Computed values

In experiments on unstrained Sn (I41/amd), the volume is 27.06 Å³/atom (298 K, diffraction). At the GFN1-xTB (tight binding) level, β-Sn (+2.4% biaxial strain parallel to (100)) (remark: doubtful) shows a volume of 22 Å^3/atom.

At the TM level, trigonal TiSi2O6 [P-31m] shows a volume of 9 Å^3/atom.

In experiments on TlInTe2 (I4/mcm) at ambient pressure, the volume is 32.38 Å³/atom (diffraction). According to DFT-r2SCAN, tetragonal TlInTe2 [I4/mcm] (under 4.5 GPa pressure) has a volume of 30 Å^3/atom.

At the vdW-DF-cx level, tetragonal Pb4CdS3Se2 [I4mm] shows a volume of 26 Å^3/atom.

According to WC, tetragonal Hf-Ta-Mo compound HfTaMo2 [P4/mmm] has a volume of 17 Å^3/atom.

At the DFT (LDA) level, Pt3Se4Te2 [P3m1] shows a volume of 21 Å^3/atom.

According to DFT-r2SCAN, tetragonal Ta-V compound Ta2V5 [I4/mmm] has a volume of 15 Å^3/atom.

At the MACE-MPA-0 (machine-learned potential) level, CaPtZn2 [P4/mmm] shows a volume of 18 Å^3/atom.